At the PBE level, RbCrCl3 (C2/c) shows a calculated band gap of 0.79 eV.

According to PBE, GdPd2Cd6 (R-3) has a calculated band gap of 0.00 eV.

At the r²SCAN level, MgMn4BeAs4 (I-42m) shows a calculated band gap of 0.63 eV.

According to HSE06, Ba2CoTaSe6 (Pnnm) has a calculated band gap of 0.55 eV.

According to HSE06, BaCa(CO3)2 (R-3m) has a calculated band gap of 5.92 eV.

According to r2SCAN+U+rVV10, WMoCl6 (R3) has a calculated band gap of 3.34 eV.

At the r²SCAN level, LaDyMg2 (P4/mmm) (remark: 4f levels left out) shows a calculated band gap of 0.00 eV.

At the r2SCANh level, Ra3TeF4 (P4/mmm) shows a calculated band gap of 3.22 eV.

At the r2SCANh level, ilmenite-type zinc metasilicate (R-3) shows a calculated band gap of 5.80 eV.

At the DD-r2SCANH with spin-orbit coupling level, K2AgBi (Cmcm) shows a calculated band gap of 1.36 eV.

At the r²SCAN level, UW2C2 (P-3m1) shows a calculated band gap of 0.00 eV.

According to r2SCAN+U, LiCoNbO4 (Imma) has a calculated band gap of 1.87 eV.

At the HSE06 level, CuAuSe4 (P21/m) shows a calculated band gap of 0.48 eV. When CuAuSe4 (P21/m) is measured, the optical gap is 0.52 eV (roughly, at room temperature, by diffuse reflectance).

According to DD-r2SCANH with spin-orbit coupling, vacancy-ordered double perovskite cesium hexabromopalladate (Fm-3m) has a calculated band gap of 2.41 eV. Experiment gives it a band gap of 1.6 eV (vacancy-ordered perovskite, direct).

At the HSE06 level, Tl2HgSnTe4 (I-42m) shows a calculated band gap of 0.46 eV.

At the HSE06 level, Mg2Al2S5 (P-3m1) shows a calculated band gap of 2.93 eV.

At the DD-r2SCANH with spin-orbit coupling level, BaSi5PN9 (Cm) shows a calculated band gap of 6.24 eV.

According to HSE06, Al4CO4 (Cmc21) has a calculated band gap of 5.18 eV.

According to HSE06, Li2AgSb (Fm-3m) has a calculated band gap of 0.00 eV.

At the HSE06+D3 level, vanadium(III) fluoride (VF3) (R-3c) shows a calculated band gap of 3.07 eV.

According to r2SCANh, Na3ZnAlS4 (I41cd) has a calculated band gap of 4.03 eV.

According to r²SCAN, TiCuAs (P4/nmm) has a calculated band gap of 0.00 eV.

According to PBE, LaRhZn (Pnma) has a calculated band gap of 0.00 eV.

According to r²SCAN, lithium zinc silicate (Li2ZnSiO4) (Cmc21) has a calculated band gap of 4.55 eV.

At the HSE06 level, ordered P2Se2.5S0.5 (Cm) shows a calculated band gap of 1.72 eV.

At the PBE level, AcOs2P2 (I4/mmm) shows a calculated band gap of 0.00 eV.

At the HSE06 level, simmonsite (Na2LiAlF6) shows a calculated band gap of 9.93 eV.

According to HSE06, Na2MgSi5O12 (C2) has a calculated band gap of 6.85 eV.

At the HSE06 level, CsRb2Au(N3)2 (P4/nbm) shows a calculated band gap of 2.84 eV.

According to PBE, Nb2FePdSn2 (I-42d) has a calculated band gap of 0.56 eV.

According to r²SCAN, IrInSb (F-43m) has a calculated band gap of 0.00 eV.

At the PBE level, TaC (P63/mmc) shows a calculated band gap of 0.00 eV.